Calculated properties

Formula, Space group, Method, r2SCAN band gap at 300 K [eV], measured
BiSrO₃, "P2₁/c, no. 14", DFT-r2SCAN, 0.42, -
BeGeAsP, "I2₁2₁2₁, no. 24", DFT-r2SCAN, 0.86, -
stannite CZGS, "I4̄2m, no. 121", DFT-r2SCAN, 0.64, "band gap = 2.25 eV (stannite, 300 K, direct)"
orthorhombic CaTiO3, Pnma, DFT-r2SCAN, 2.40, "band gap = 3.51 eV (powder, 295 K, UV-vis)"
Mg₂CaAs₂, "P3̄m1, no. 164", DFT-r2SCAN, 1.58, -
MgZn3O4, Cm, DFT-r2SCAN, 1.45, "Mg0.25Zn0.75O (alloy, wurtzite, P63mc): band gap = 3.8 eV (film, 300 K, optical absorption)"
aluminate sodalite Al₆Cd₄O₁₂Te, -, DFT-r2SCAN, 2.44, -
ordered BeSn₀.₅Si₀.₅P₂, "I4̄, no. 82", DFT-r2SCAN, 1.05, -